{"compound": "Hf5ZrO3", "space_group": "P31m", "method": "r2SCAN meta-GGA", "DOS near EF (about ±0.2 eV) [states/eV per atom]": 0.229}
{"compound": "D019 WCo3", "space_group": "P63/mmc", "system": "-2% uniaxial strain along [0001]", "method": "r2SCAN meta-GGA", "remark": "without LO-TO splitting", "highest phonon wavenumber at q = 0 (without LO–TO splitting) [cm^-1]": 306}
{"compound": "Ti6Al2O", "space_group": "Fm-3m", "method": "HSE06 hybrid DFT", "arithmetic mean of the Voigt and Reuss shear moduli [GPa]": 75.16, "polycrystalline Young's modulus (Hill) [GPa]": 192.8, "C11 [GPa]": 199.0, "C12 [GPa]": 122.0, "C44 [GPa]": 117.4, "isotropic Poisson ratio (VRH)": 0.282}
{"compound": "trigonal AlIn₂P₃", "space_group": "P3̄m1, No. 164", "method": "r2SCAN meta-GGA", "intrinsic resistivity at 300 K [uOhm cm]": 71.0}
{"compound": "monoclinic N₃WY", "space_group": "Pm, No. 6", "system": "-1.2% biaxial strain in the (001) plane", "method": "PET-OMat-S (machine-learned potential)", "strain energy [meV atom⁻¹]": 3.123, "average in-plane normal stress (+ tensile, − compressive) [GPa]": -2.677}
{"compound": "Nb8Au", "space_group": "I4/mmm", "method": "GGA-PBEsol", "remark": "without LO-TO splitting", "highest phonon wavenumber at q = 0 (without LO–TO splitting) [cm^-1]": 235}
{"compound": "MgZnO2", "space_group": "P-4m2", "system": "+2% uniaxial strain along [001]", "method": "BLYP", "calculated band gap Eg [eV]": 1.96, "experiment": "Mg0.5Zn0.5O (alloy): band gap = 4.5 eV (film)"}
{"compound": "rhombohedral Ba₂BiO₆Sb", "method": "r2SCAN meta-GGA", "average volume per atom [Å³/atom]": 15.7, "experiment": "volume = 15.66 Å³/atom (diffraction)"}
{"compound": "Ag9Cu", "space_group": "P4/mmm", "method": "r2SCAN meta-GGA", "DOS near EF (about ±0.2 eV) [states/eV per atom]": 0.248}
{"compound": "monoclinic Se₂SnTe₂Zn₂", "space_group": "P2, No. 3", "method": "GGA-PBEsol", "remark": "without LO-TO splitting", "highest phonon wavenumber at q = 0 (without LO–TO splitting) [cm^-1]": 212}
{"compound": "CdPtAl5", "space_group": "P4/mmm", "method": "GGA-PBEsol", "average volume per atom [Å³/atom]": 17.6}
{"compound": "rhombohedral SrHfO₃ (strontium hafnate)", "space_group": "R3̄, No. 148", "system": "+2% biaxial strain in the (0001) plane", "method": "GGA-PBEsol", "εs": 14.2, "experiment": "unstrained SrHfO3 (Pnma): static permittivity = 19 (approximate value)"}